r2SCAN run on Hf5ZrGa2N2 (space group #38) (remark: without LO-TO splitting) finished: highest zone-center phonon = 541 cm-1
HSE06 run on InCrO2 (space group R-3m), +1% biaxial strain in the (11-20) plane (remark: without LO-TO splitting) finished: highest zone-center phonon = 617 cm-1
HISS run on Rh3Co (space group Pm-3m) (remark: doubtful; without LO-TO splitting) finished: highest zone-center phonon = 222 cm-1
HSE06 run on LaAuSb (space group #156) (remark: without LO-TO splitting) finished: highest zone-center phonon = 166 cm-1
rVV10 run on PbO (space group Pnma), at 3 GPa (remark: without LO-TO splitting) finished: highest zone-center phonon = 477 cm-1
PBEsol run on KRbCu2ZrTe4 (space group #3) (remark: without LO-TO splitting) finished: highest zone-center phonon = 248 cm-1
PBEsol run on Sc2Ni2Ga (space group #71) (remark: without LO-TO splitting) finished: highest zone-center phonon = 270 cm-1
GFN1-xTB (tight binding) run on BN (space group P-6m2), -3% uniaxial strain along [1-100] (remark: without LO-TO splitting) finished: highest zone-center phonon = 1339 cm-1 [experiment: unstrained BN (hexagonal, AA' stacking, P63/mmc): highest zone-centre phonon = 1366 cm⁻¹ (Raman spectroscopy)]